DFT results

| compound | space group | case | method | remark | result | experiment |
|---|---|---|---|---|---|---|
| Ba₂LaNbO₆ | No. 12 | biaxially strained by +1.5% in the (010) plane | PBEsol | - | effective mass of electrons 0.78 m₀ | - |
| SrCaSn2O6 | P4/mmm | - | TASK | - | effective mass of electrons 0.24 m₀ | - |
| Fe₈MgO₁₆Zn₃ | No. 115 | - | r2SCAN | - | max. atomic spin moment m_s 4.120 μ_B | - |
| C₆Nb₂SrTa | No. 8 | biaxially strained by -1.2% in the (010) plane | PBE | - | longest Sr–neighbour distance in the first coordination sphere 2.779 Å; relative change in the (010) interplanar spacing 1.221 % | - |
| AuPdPtSn | No. 216 | - | MACE-MPA-0 (machine-learned potential) | - | elastic stiffness c11 128.1 GPa; elastic stiffness c12 157.2 GPa; elastic stiffness c44 51.09 GPa | - |
| hexagonal boron nitride | - | biaxially strained by -0.75% in the (0001) plane | GW (G₀W₀@PBE) | - | calculated E_gap 5.16 eV | unstrained BN (hexagonal, P63/mmc): band gap 6.4 eV (approximate) |
| YInF6 | P4/mmm | -0.75% biaxial strain in the (110) plane | r2SCAN+SOC | - | volume per atom 19.0 Å³ per atom | - |
| HgSTeZn | No. 160 | - | PET-OMat-S (machine-learned potential) | - | elastic stiffness c44 16.12 GPa | - |
| alpha-cristobalite SiO2 | P41212 | - | PET-OMat-S+D3(BJ) (machine-learned potential) | - | bulk elastic modulus 17 GPa | bulk modulus 16.4 GPa (single crystal, Brillouin scattering) |
| Bi₄GeTe₇ | No. 164 | - | HSE03 | - | calculated lowest direct bandgap 0.635 eV | band gap 0.21 eV (powder, temperature dependence of resistivity in the intrinsic region) |
| FeNi | R-3m | - | PBE | - | net magnetization 1.54 Bohr magnetons per atom | Fe0.5Ni0.5 (alloy, Fm-3m): saturation moment per atom 1.56 μB (single crystal, 300 K, disordered, volume magnetization) |
| alpha-Si3N4 | P31c | +1.6% uniaxial strain along [0001], other dimensions held | PBE0@PBE | - | calculated E_gap 6.97 eV | unstrained Si3N4 (P31c): optical gap 5.6 eV (powder, diffuse reflectance edge) |
| Ge₃Si₁₃ | No. 6 | biaxially strained by -1.5% in the (001) plane | PBE | - | unit-cell edge length a 6.663 Å; lattice constant b 3.850 Å; unit-cell edge length c 13.03 Å; D_calc 2.940 g/cc; mean nearest-neighbour distance 2.361 Å; shortest Ge–X distance (X in the first shell) 2.381 Å | - |
| O₈Si₂SnTi | No. 143 | under 4 GPa pressure | r2SCAN | - | unit-cell edge length a 5.024 Å; unit-cell edge length c 9.417 Å; D_calc 2.830 g/cc; mean nearest-neighbour distance 1.690 Å; average nearest-neighbor distance at the 4-coordinate Ti site 1.796 Å | - |
| Al₃As₂P | No. 44 | +1% axial strain in the [100] direction | PBE | - | energy relative to the unstrained structure 0.752 meV atom⁻¹; uniaxial normal stress (compression negative) 1.091 GPa | - |
| Se₃SnZr | No. 160 | keeping the SnZrS₃ lattice | PBEsol | - | mean nearest-neighbour distance 2.567 Å; average nearest-neighbor distance at the 3-coordinate Se site 2.612 Å | - |
| NbS₃TeW | No. 156 | - | LDA | doubtful: it includes the strain energy of another functional's geometry | ΔH_f -0.86 eV per atom | - |
| Si₄TaW | No. 12 | +3% axial strain in the [100] direction | SevenNet-l3i5 (machine-learned potential) | - | energy relative to the unstrained structure 10.24 meV atom⁻¹; uniaxial normal stress (compression negative) 7.459 GPa | - |
| orthorhombic nickel monogermanide | No. 62 | biaxially strained by -1% in the (001) plane | MACE-MPA-0 (machine-learned potential) | - | energy relative to the unstrained structure 1.550 meV atom⁻¹; mean in-plane stress (negative in compression) -1.833 GPa | - |
| O₄Sn₃Zn | No. 99 | under 1 GPa pressure | HSE06@PBE | - | calculated lowest direct bandgap 2.285 eV | - |
| MgMn₆Sn₆ | No. 191 | biaxially strained by -1.5% in the (0001) plane | MACE-MPA-0 (machine-learned potential) | - | energy relative to the unstrained structure 4.307 meV atom⁻¹; mean in-plane stress (negative in compression) -2.623 GPa | - |
| Hf2ZrSe4Te2 | P3m1 | -1% biaxial strain in the (0001) plane | r2SCAN | - | D(E) averaged from about 0.2 eV below to about 0.2 eV above E_F 0.176 states/eV per atom | - |
| Ba₄O₁₅PbTi₅ | No. 123 | - | rSCAN | doubtful: it includes the strain energy of another functional's geometry | ΔH_f -3.23 eV per atom | - |
| Ba₂MnO₆Sn | No. 164 | - | PBE | - | ΔH_f -2.14 eV per atom | - |